NiSbO₂ (C222₁, No. 20), +1% uniaxial strain parallel to [100] | PBEsol | total magnetic moment per atom: 0.26 μ_B/atom
Co2Si (Fm-3m), +2% biaxial strain in the (001) plane, other dimensions held | PBEsol | total magnetic moment per atom: 0.19 μ_B/atom
SrCoF₆ (R-3m, No. 166) | mBEEF | total magnetic moment per atom: 0.62 μ_B/atom
MoCr₂Al (Fm-3m, No. 225) | HSE06 (remark: doubtful) | total magnetic moment per atom: 0.75 μ_B/atom
CaCuF₆ (R-3, No. 148), +1.6% (0001) biaxial strain, out-of-plane dimension fixed | r2SCAN+D3(BJ)-ATM | total magnetic moment per atom: 0.12 μ_B/atom
Ta2Mo2Se5Te3 (P3m1) | LDA | total magnetic moment per atom: 0.00 μ_B/atom
V2Fe (Cmcm), on the lattice of Ti2Fe | r2SCAN (remark: doubtful) | total magnetic moment per atom: 0.13 μ_B/atom
Ca2MnO3 (Immm) | BEEF-vdW | total magnetic moment per atom: 0.58 μ_B/atom
cubic Mn₂RuSn (F-43m, No. 216) | PBEsol | total magnetic moment per atom: 1.51 μ_B/atom
Mn₂Mo (I4/mmm, No. 139) | OFR2 (remark: doubtful) | total magnetic moment per atom: 0.96 μ_B/atom
GdFe₂Si₂ (I4/mmm, No. 139) | WC | total magnetic moment per atom: 1.41 μ_B/atom
RhPtNi₂Cu₄ (Fmm2, No. 42) | PBEsol | total magnetic moment per atom: 0.17 μ_B/atom
MnRhSb (F-43m, No. 216) | r2SCAN+rVV10 | total magnetic moment per atom: 1.22 μ_B/atom; vs observed: saturation moment per atom = 1.21 μB (C1_b half-Heusler)
ZrScRu2Co4C2 (I4/mmm) | HSE06 | total magnetic moment per atom: 0.31 μ_B/atom
MgNiO₂ (P4/mmm, No. 123) | OFR2 | total magnetic moment per atom: 0.50 μ_B/atom
GdZn2Al2 (I4/mmm) | r2SCAN | total magnetic moment per atom: 1.43 μ_B/atom
ScTiInAl (I4/mmm, No. 139) | HSE06 | total magnetic moment per atom: 0.49 μ_B/atom
Ba₂IrNiO₆ (Fm-3m, No. 225), (001)-plane biaxial strain: +3% | HSE06 (remark: doubtful: two programs disagree under PBEsol) | total magnetic moment per atom: 0.50 μ_B/atom
Mn2AlPd9 (P-3m1) | PBEsol | total magnetic moment per atom: 0.68 μ_B/atom
CaPtMnSi₂ (I-4m2, No. 119) | PBEsol | total magnetic moment per atom: 0.26 μ_B/atom
SnVS₃Se (P3m1, No. 156) | LDA | total magnetic moment per atom: 0.00 μ_B/atom
MnCo₂Al₃ (Cmmm, No. 65) | HISS (remark: not the ground state) | total magnetic moment per atom: 0.00 μ_B/atom
RuAuBi₂O₆ (R3, No. 146) | AM05 | total magnetic moment per atom: 0.00 μ_B/atom
MnCo₅Sb (P4/mmm, No. 123) | r2SCAN (remark: doubtful: it relaxed to a cell whose proportions differ from the given one's by over 8%) | total magnetic moment per atom: 1.68 μ_B/atom
SrVF₆ (R-3m, No. 166) | r2SCANh | total magnetic moment per atom: 0.12 μ_B/atom
Cu3Au-type PtNi₃, (110)-plane biaxial strain: -1% | HSE06 (remark: doubtful: the cell isn't fully relaxed) | total magnetic moment per atom: 0.83 μ_B/atom; vs observed: unstrained PtNi3 (Cu3Au type, Pm-3m): saturation moment per atom = 0.415 μB (0 K, ordered state)
Ni2In-type MnCoGe, +3% uniaxial strain parallel to [11-20] | vdW-DF-cx | total magnetic moment per atom: 0.95 μ_B/atom; vs observed: MnCoGe (hexagonal Ni2In-type, P63/mmc): saturation moment per atom = 0.9267 μB (literature measurement)
L10 MnPd, uniaxial strain ∥ [110]: -2.25%, transverse dimensions constant | r2SCAN | total magnetic moment per atom: 0.00 μ_B/atom
LaRhCo₂ (R-3m, No. 166) | optB86b-vdW | total magnetic moment per atom: 0.52 μ_B/atom
Ir₅RhCo₄ (Amm2, No. 38) | PBEsol | total magnetic moment per atom: 0.42 μ_B/atom
MgMnCo₂ (P4/mmm, No. 123), (001)-plane biaxial strain: -0.75% | HSE03 (remark: doubtful: it relaxed to a cell whose proportions differ from the given one's by over 8%) | total magnetic moment per atom: 1.91 μ_B/atom
ordered EuPd₂As₀.₅P₁.₅ (Amm2, No. 38) | HSE06 | total magnetic moment per atom: 1.37 μ_B/atom